Computed values

formula  symmetry  theory  volume at 300 K with vibrations by a learned potential [Å³ per atom]  expt.
Zr6RuAs2 (zirconium ruthenium arsenide)  P-62m  a learned potential, at 300 K with vibrations, on a structure that the potential relaxed and DFT didn't  19.70  -
Yb2Y2Sb3 (ytterbium yttrium antimonide)  I2_13  a learned potential, at 300 K with vibrations, on a structure that the potential relaxed and DFT didn't  28.35  -
Mg4Ir7Ge6 (magnesium iridium germanide)  Im-3m  a learned potential, at 300 K with vibrations, on a structure that the potential relaxed and DFT didn't  15.54  -
MgCu4Zn8 intermetallic  I4/mmm  a learned potential, at 300 K with vibrations, on a structure that the potential relaxed and DFT didn't  14.44  -
Y2Cd14Zn3 intermetallic  R-3m  a learned potential, at 300 K with vibrations, on a structure that the potential relaxed and DFT didn't  20.85  -
Au4Al intermetallic  P2_13  a learned potential, at 300 K with vibrations, on a structure that the potential relaxed and DFT didn't  16.55  volume 16.59 Å³/atom (diffraction)
Li3FeO4 (lithium iron oxide)  Cmmm  a learned potential, at 300 K with vibrations, on a structure that the potential relaxed and DFT didn't  8.19  -
YAl6SiP8  P3m1  a learned potential, at 300 K with vibrations, on a structure that the potential relaxed and DFT didn't  20.47  -
HoPdPt4  F-43m  a learned potential, at 300 K with vibrations, on a structure that the potential relaxed and DFT didn't  17.13  -
Ni4BeB4  Immm  a learned potential, at 300 K with vibrations, on a structure that the potential relaxed and DFT didn't  8.14  -
MgTcB4 (magnesium technetium boride)  Pbam  a learned potential, at 300 K with vibrations, on a structure that the potential relaxed and DFT didn't  9.60  -
Ba2CoTeO6  Fm-3m  a learned potential, at 300 K with vibrations, on a structure that the potential relaxed and DFT didn't  13.44  -
Rh5Cd2ZnB2  P4/mbm  a learned potential, at 300 K with vibrations, on a structure that the potential relaxed and DFT didn't  13.10  -
A15 Zr3Sn  Pm-3n  a learned potential, at 300 K with vibrations, on a structure that the potential relaxed and DFT didn't  22.06  volume 22.31 Å³/atom (diffraction)
Pd2Ga  Pnma  a learned potential, at 300 K with vibrations, on a structure that the potential relaxed and DFT didn't  14.45  volume 14.54 Å³/atom (diffraction)
Lu2ScPd3As3 (lutetium scandium palladium arsenide)  Amm2  a learned potential, at 300 K with vibrations, on a structure that the potential relaxed and DFT didn't  17.86  -